DFT results

When ordered Sn₀.₅Si₀.₅O₂ (Cmmm) is calculated with rigid-ion Morse (force field), the mean atomic volume is 10.1 Å3/atom.
When full-Heusler Co₂GeMn (ε_biax = +3% in the (001) plane) is calculated with DFT (PBEsol), the mean atomic volume is 11.6 Å3/atom.
When C₄MoW₂Zr (P2/m) is calculated with r2SCAN+SOC, the mean atomic volume is 10.9 Å3/atom.
We ran DFT (PBEsol) on Ag₃In (I4/mmm) (uniaxial [001] strain of +1.6%) and found that its mean atomic volume is 17.8 Å3/atom. In experiments on unstrained Ag3In (Pm-3m), the volume is 17.79 Å³/atom (diffraction).
When Co₂Ga₂IrMn₂Pd (P4̄m2) (ε_biax = +2.4% in the (001) plane) is calculated with PET-OMat-S (machine-learned potential), the mean atomic volume is 13.4 Å3/atom.
When MoSiZr (I4/mmm) is calculated with DFT (r2SCAN), the mean atomic volume is 17.2 Å3/atom.
When CoMn₆Ni₄Pt (Amm2) is calculated with PET-OMat-S (machine-learned potential), the mean atomic volume is 12.8 Å3/atom.
When CFI₃ (Pnma) is calculated with rVV10, the mean atomic volume is 30.8 Å3/atom.
When CdPd₃ (P6₃/mmc) is calculated with hybrid DFT (HSE06), the mean atomic volume is 16.1 Å3/atom.
We ran DFT (r2SCAN) on L10 AlTi and found that its mean atomic volume is 16.1 Å3/atom.
When Mg₃STe₃Zn (R3m) is calculated with PET-OMat-S (machine-learned potential), the mean atomic volume is 30.2 Å3/atom.
We ran LAK on FeNi5As (P4/mmm) and found that its mean atomic volume is 12.6 Å3/atom.
We ran PET-MAD-S 1.6 (machine-learned potential) on Ga₃Y (Pm3̄m) and found that its mean atomic volume is 19.3 Å3/atom.
When γ-N₄Si₃ (uniaxial [110] strain of -1.6%) is calculated with hybrid DFT (HSE06), the mean atomic volume is 8.1 Å3/atom. In the lab, unstrained N4Si3 (P63/m) shows a volume of 10.39 Å³/atom (200 K, diffraction).
When B8 AlAs (uniaxial [0001] strain of -1%) is calculated with DFT (PBEsol), the mean atomic volume is 18.0 Å3/atom. Measurements on unstrained AlAs (F-43m) find a volume of 22.67 Å³/atom (diffraction).
When ZrRuOsAl (F-43m) is calculated with DFT (LDA), the mean atomic volume is 14.9 Å3/atom.
We ran PET-OMAD-S (machine-learned potential) on GeInPt₅ (P4/mmm) and found that its mean atomic volume is 16.1 Å3/atom.
When Mg₄SeSnTe₄ (Cm) is calculated with DFT (PBEsol), the mean atomic volume is 33.3 Å3/atom.
When Sn6Ge5Si (P3m1) is calculated with GFN1-xTB (tight binding), the mean atomic volume is 28.4 Å3/atom.
We ran DFT (PBEsol) on FePdS₂ (P6̄m2) and found that its mean atomic volume is 14.7 Å3/atom.
When CoFeRhV (Pmmm) is calculated with DFT (r2SCAN) (remark: doubtful), the mean atomic volume is 12.5 Å3/atom.
When MoNi₅TaW (Cm) is calculated with PET-OMat-S (machine-learned potential), the mean atomic volume is 12.9 Å3/atom.
When PtSc₆Te₂ (P6̄2m) is calculated with PET-OMAD-S (machine-learned potential), the mean atomic volume is 21.5 Å3/atom.
When LaO₄Rb₂Y (P2/m) is calculated with DFT (PBEsol), the mean atomic volume is 18.0 Å3/atom.